Crystal; Space group; System; Functional; Result; lab value
Cs3AsO4; Pnma; -; DFT-r2SCAN; high-frequency dielectric constant 2.81; -
orthorhombic TlH3S2; Pmma; -; r2SCAN+rVV10; E_form -0.18 eV per atom; -
vacancy-ordered double perovskite Rb2TeCl6; Fm-3m; gap: HSE06; the Bethe-Salpeter equation (on r2SCAN's bands, from HSE06's gap); first optically allowed excitonic transition energy (using the HSE06 bandgap) 2.68 eV; -
tetragonal LiSiBO4; I-4; -; DFT-r2SCAN; "calculated density 2.77 g/cm³; signed distance to the hull of all other phases (positive above) -8 meV atom⁻¹; atomization energy per atom 6.17 eV per atom"; -
rhombohedral KLaO2; R-3m; -; GW (G0W0 from r2SCAN); computed energy gap 5.85 eV; -
RbNa3TiS4; P-43m; -; DFT-HSE06; atomic volume 32.9 Å³/atom; -
rhombohedral Hf2Nb3; R-3m; -; DFT-PBE; net spin moment 0.00 μ_B/atom; -
trigonal KPtScTe4; P3m1; -; rev-vdW-DF2; net spin moment 0.00 μ_B/atom; -
orthorhombic Li4Zn5Si3; Amm2; -; r2SCAN+rVV10; E_form -0.12 eV per atom; -
cubic thallium chloride; Pm-3m; -; r2SCAN+rVV10, with polar phonons by Feynman's polaron; "large-polaron mass m_pol (electrons) 0.358 m_0; hole large-polaron effective mass 0.741 m_0"; -
monoclinic Hg3O; C2/c; -; rev-vdW-DF2; net spin moment 0.00 μ_B/atom; -
orthorhombic potassium magnesium phosphate; Pna2_1; -; r2SCAN+rVV10; "calculated density 2.67 g/cm³; signed distance to the hull of all other phases (positive above) 6 meV atom⁻¹; atomization energy per atom 5.27 eV per atom"; -
AgPbSeI; P3m1; -; DFT-r2SCAN; computed energy gap 1.33 eV; -
tetragonal TaPt; P4/mmm; -; r2SCAN+rVV10; "calculated density 19.55 g/cm³; signed distance to the hull of all other phases (positive above) -22 meV atom⁻¹; atomization energy per atom 7.93 eV per atom; DOS at the Fermi level 0.49 per eV per atom"; -
A15 Zr3Au; Pm-3n; -; phonons alone in PBEsol, at 300 K; electron mean free path λ (300 K) 3.1 nm; -
orthorhombic LiI·H2O; Pmma; -; rev-vdW-DF2; calculated density 3.29 g/cm³; LiI(H2O) (phase not stated): density = 3.13 g/cm³
ZrP; Fm-3m; -; DFT-r2SCAN; E_form -1.51 eV per atom; -
BaIn2Ga2; I4/mmm; -; linear response in PBEsol; electron-phonon mass enhancement parameter λ 0.25; -
rock-salt sodium fluoride; -; -; derived from r2SCAN and from harmonic phonons (PBEsol); harmonic volumetric specific heat at 298 K calculated with PBEsol 3.10 MJ/(m³·K); -
orthorhombic hydrogen cyanide; -; -; DFT-r2SCAN; "high-frequency dielectric constant 2.05; frequency of the softest optical mode at the Brillouin-zone center 197 cm⁻¹; ω_max(Γ) with LO–TO splitting 3256 cm⁻¹; mean infrared-active phonon frequency 207 cm⁻¹"; -
orthorhombic YRu2SiC; Cmcm; -; DFT-r2SCAN; "calculated density 7.36 g/cm³; signed distance to the hull of all other phases (positive above) -75 meV atom⁻¹; atomization energy per atom 6.49 eV per atom; DOS at the Fermi level 0.45 per eV per atom"; -
rhombohedral BeWN2; R3m; -; DFT-HSE06; computed smallest direct gap 2.04 eV; -
CuAu I; -; -; DFT-r2SCAN; atomic volume 14.6 Å³/atom; volume = 14.39 Å³/atom (diffraction)
hexagonal Na4LiAuBi2; P-6m2; -; HSE06 with spin-orbit coupling; HSE06+SOC band gap 0.71 eV; -
tetragonal Ba3Zr2Te3S4; I4/mmm; -; r2SCAN+rVV10; atomic volume 30.2 Å³/atom; -
KNbMoO6; P1; -; DFT-r2SCAN; net spin moment 0.00 μ_B/atom; -
orthorhombic Th2ReTc2Al; Cmcm; -; anisotropic Eliashberg theory in r2SCAN; anisotropic Migdal–Eliashberg critical temperature T_c calculated with r²SCAN 4.4 K; -
triclinic Sb2(AsO4)(PO4); P-1; -; DFT-r2SCAN; atomic volume 14.7 Å³/atom; -
Bi2ScO4Br; P4/mmm; -; DFT-r2SCAN; "Fröhlich coupling constant for electrons 1.28; Fröhlich polaron binding energy for electrons 61.5 meV; Fröhlich coupling constant for holes 2.48; Fröhlich polaron binding energy for holes 123.8 meV; mode-averaged longitudinal polar-optical phonon energy 48 meV; ε_∞ (polaron model input) 5.65"; -
Rb2PoO3; P-3; -; DFT-r2SCAN; net spin moment 0.00 μ_B/atom; -
cubic Ag4I3Cl; Pm-3m; -; r2SCAN+rVV10; "calculated density 6.69 g/cm³; signed distance to the hull of all other phases (positive above) 31 meV atom⁻¹; atomization energy per atom 2.63 eV per atom"; -
tetragonal PbGa2S4; I4; -; r2SCAN+rVV10; "calculated density 4.88 g/cm³; signed distance to the hull of all other phases (positive above) 36 meV atom⁻¹; atomization energy per atom 3.85 eV per atom"; PbGa2S4 (orthorhombic, Fddd): density = 4.94 g/cm³ (calculated from X-ray cell)